Relaxed structures from a DFT study of Ni on Pb's site in PbTiO3 (P4mm)

They can include metastable forms and reference structures, such as a clean host or a free molecule. Learned potentials proposed many of the starting structures, and made any amorphous part.

A periodic cell (NiO36Pb11Ti12, charge -2, net moment 2 μB), relaxed in HSE06 with forces of up to 0.12 eV/Å left:
60
Lattice="7.6846 -3.8423 4.4826 3.8423 7.6846 -4.4826 -3.8423 7.6846 4.4826" pbc="T T T"
Ni 3.824 7.687 -3.282
O 3.781 5.833 -2.777
Ti 5.788 5.756 -2.282
O 1.845 5.749 -0.654
O 1.928 1.961 -0.625
O 1.854 9.632 -0.643
O 5.805 5.767 -0.493
Pb 7.73 3.879 0.049
Pb -0.013 3.833 0.117
Pb 3.855 3.88 0.099
Pb -0.015 7.688 0.142
Pb 7.654 7.69 0.079
Pb 0.004 11.582 0.127
Pb 3.848 11.565 0.129
Pb 3.84 7.697 0.181
O 1.922 0.05 1.604
O 5.782 0.024 1.635
O 3.858 1.926 1.632
O 7.675 1.927 1.62
O 1.889 3.797 1.617
O 5.772 3.835 1.634
O 9.562 3.858 1.626
O -0.077 5.768 1.636
O 3.869 5.774 1.623
O 7.686 5.766 1.631
O 1.909 7.743 1.623
O 5.777 7.713 1.643
O 1.904 11.488 1.63
O -0.034 1.858 1.702
O -0.036 9.615 1.664
O 3.863 9.614 1.664
Ti 5.766 1.928 2.084
Ti 9.54 1.898 2.106
Ti 1.967 1.957 2.087
Ti 5.747 5.76 2.054
Ti 9.547 5.803 2.123
Ti 1.907 9.62 2.11
Ti 5.791 9.628 2.146
Ti 1.897 5.765 2.176
O 5.722 -1.877 3.811
O 1.98 1.944 3.814
O 5.768 1.919 3.807
O 5.752 5.775 3.784
O 1.921 9.62 3.837
O -1.894 5.739 3.859
O 5.763 9.595 3.856
O 1.948 5.76 3.964
Pb 3.802 7.645 4.549
Pb 3.824 3.87 4.592
Pb -0.062 7.642 4.577
O 5.748 -0.011 6.145
O 3.849 1.914 6.133
O 1.944 3.836 6.142
O 0.051 5.764 6.112
O 3.855 5.79 6.122
O 5.753 7.698 6.143
O 5.739 3.86 6.157
Ti 5.754 1.939 6.626
Ti 1.926 5.778 6.573
Ti 5.751 5.763 6.634

A periodic cell (NiO36Pb11Ti12), relaxed in DD-RSH-CAM:
60
Lattice="7.6846 -3.8423 4.4826 3.8423 7.6846 -4.4826 -3.8423 7.6846 4.4826" pbc="T T T"
Ni 3.84 7.684 -2.987
O 3.842 5.829 -2.802
Ti 5.809 5.729 -2.368
O 1.99 1.982 -0.651
O 1.887 5.722 -0.662
O 5.809 5.737 -0.661
O 1.896 9.646 -0.655
Pb -0.013 3.779 0.086
Pb 3.86 3.85 0.086
Pb 7.771 3.845 0.088
Pb -0.016 7.686 0.121
Pb 7.683 7.703 0.108
Pb 3.859 11.525 0.111
Pb -0.01 11.593 0.092
Pb 3.851 7.698 0.197
O 5.769 0.007 1.627
O 3.834 1.903 1.641
O 7.693 1.935 1.643
O 5.755 3.835 1.635
O -0.004 5.762 1.642
O 3.834 5.758 1.647
O 0 9.605 1.644
O 1.854 0 1.673
O -0.002 1.854 1.675
O 1.898 3.834 1.65
O 9.67 3.845 1.678
O 7.694 5.738 1.655
O 1.918 7.685 1.654
O 5.761 7.678 1.651
O 3.837 9.606 1.655
O 1.9 11.539 1.661
Ti 5.763 1.92 2.09
Ti 9.566 1.878 2.117
Ti 1.961 1.962 2.103
Ti 5.759 5.744 2.101
Ti 1.899 5.759 2.097
Ti 9.566 5.807 2.123
Ti 1.905 9.608 2.106
Ti 5.778 9.619 2.147
O 5.71 -1.847 3.828
O 5.763 1.91 3.795
O 1.958 1.951 3.81
O -1.848 5.708 3.838
O 1.905 5.76 3.803
O 5.765 5.754 3.804
O 1.91 9.609 3.812
O 5.718 9.556 3.835
Pb -0.061 7.673 4.569
Pb 3.827 7.666 4.58
Pb 3.846 3.844 4.65
O 5.778 -0.007 6.139
O -0.005 5.784 6.132
O 5.782 7.694 6.132
O 3.849 1.909 6.16
O 5.777 3.843 6.158
O 1.911 3.852 6.159
O 3.85 5.783 6.155
Ti 5.77 1.931 6.629
Ti 1.939 5.776 6.619
Ti 5.771 5.757 6.624

A periodic cell (NiO36Pb11Ti12, net moment 2 μB), relaxed in DD-RSH-CAM:
60
Lattice="7.6846 -3.8423 4.4826 3.8423 7.6846 -4.4826 -3.8423 7.6846 4.4826" pbc="T T T"
Ni 3.84 7.682 -3.327
O 3.843 5.755 -2.838
Ti 5.802 5.717 -2.364
O 1.901 5.721 -0.658
O 5.8 5.724 -0.659
O 1.909 9.649 -0.657
O 1.956 1.943 -0.635
Pb -0.014 3.79 0.098
Pb 7.751 3.843 0.109
Pb 3.861 3.85 0.096
Pb -0.018 7.689 0.13
Pb 7.685 7.706 0.121
Pb 3.857 11.524 0.119
Pb -0.012 11.584 0.107
Pb 3.855 7.701 0.186
O -0.002 1.926 1.635
O 3.836 1.912 1.648
O 5.76 3.837 1.644
O 3.842 5.768 1.639
O 1.922 7.686 1.644
O 5.767 7.685 1.65
O 1.873 0 1.695
O 5.763 0.001 1.651
O 7.69 1.926 1.658
O 1.921 3.849 1.65
O 9.651 3.842 1.695
O -0.004 5.766 1.658
O 7.693 5.751 1.662
O -0.001 9.602 1.664
O 3.844 9.599 1.655
O 1.923 11.523 1.665
Ti 5.762 1.92 2.105
Ti 9.573 1.868 2.122
Ti 1.954 1.973 2.102
Ti 5.762 5.746 2.106
Ti 1.904 5.763 2.1
Ti 9.574 5.816 2.122
Ti 1.908 9.606 2.115
Ti 5.78 9.624 2.147
O 5.735 -1.886 3.845
O 5.755 1.922 3.808
O 1.95 1.966 3.808
O -1.885 5.746 3.849
O 1.92 5.768 3.807
O 5.758 5.754 3.809
O 1.92 9.599 3.821
O 5.744 9.584 3.844
Pb 3.842 3.844 4.634
Pb -0.044 7.673 4.595
Pb 3.825 7.662 4.602
O 5.758 0.011 6.148
O -0.003 5.772 6.146
O 5.761 7.676 6.145
O 3.844 1.92 6.157
O 1.906 3.85 6.159
O 5.772 3.845 6.155
O 3.842 5.768 6.159
Ti 5.763 1.939 6.635
Ti 1.938 5.768 6.63
Ti 5.764 5.751 6.634

A periodic cell (NiO36Pb11Ti12, charge -2, net moment 2 μB), relaxed in DD-RSH-CAM with forces of up to 0.12 eV/Å left:
60
Lattice="7.6846 -3.8423 4.4826 3.8423 7.6846 -4.4826 -3.8423 7.6846 4.4826" pbc="T T T"
Ni 3.843 7.676 -2.973
O 3.84 5.678 -2.772
Ti 5.775 5.767 -2.382
O 1.977 1.981 -0.66
O 1.893 5.749 -0.668
O 5.788 5.77 -0.679
O 1.909 9.624 -0.46
Pb -0.041 3.772 0.137
Pb 3.853 3.858 0.073
Pb 7.776 3.872 0.132
Pb 0.005 7.711 0.113
Pb 3.829 7.73 0.109
Pb 7.686 7.698 0.144
Pb 3.822 11.517 0.106
Pb 0.001 11.575 0.107
O 5.723 -0.004 1.624
O 3.85 1.944 1.583
O 7.651 1.879 1.626
O 5.75 3.843 1.629
O 1.95 3.865 1.618
O 0.003 5.782 1.649
O 3.837 5.777 1.612
O 7.604 5.783 1.619
O 1.914 7.685 1.634
O -0.024 9.622 1.641
O 1.929 11.539 1.642
O 2.005 0.003 1.691
O 0.062 1.999 1.696
O 9.519 3.778 1.703
O 5.747 7.716 1.658
O 3.852 9.621 1.652
Ti 1.913 9.619 2.047
Ti 5.749 1.933 2.076
Ti 9.58 1.913 2.106
Ti 1.928 1.95 2.087
Ti 1.914 5.764 2.078
Ti 5.751 5.769 2.089
Ti 9.574 5.797 2.226
Ti 5.767 9.622 2.156
O 5.687 -1.85 3.825
O 5.731 1.947 3.78
O 1.957 1.969 3.798
O -1.864 5.723 3.842
O 1.929 5.749 3.785
O 5.75 5.758 3.8
O 1.903 9.604 3.758
O 5.706 9.557 3.85
Pb 3.825 3.845 4.638
Pb -0.058 7.686 4.575
Pb 3.821 7.689 4.588
O 5.745 0.092 6.11
O 5.765 3.862 6.133
O 0.001 5.742 6.111
O 3.821 5.774 6.148
O 5.729 7.668 6.1
O 3.828 1.955 6.166
O 1.905 3.853 6.156
Ti 5.76 1.94 6.624
Ti 1.909 5.771 6.609
Ti 5.745 5.77 6.611
